First-principles data

Within r2SCAN meta-GGA, caesium dodecaborate (Cs2B12H12) [Fm-3] is found to have a V/N of 13.8 Å3/atom. In experiments on Cs2B12H12 (Fm-3), the volume is 13.80 Å³/atom (diffraction).
Th2N2Po [I4/mmm] was studied in r2SCAN meta-GGA, where its E_f equals -1.98 eV/atom.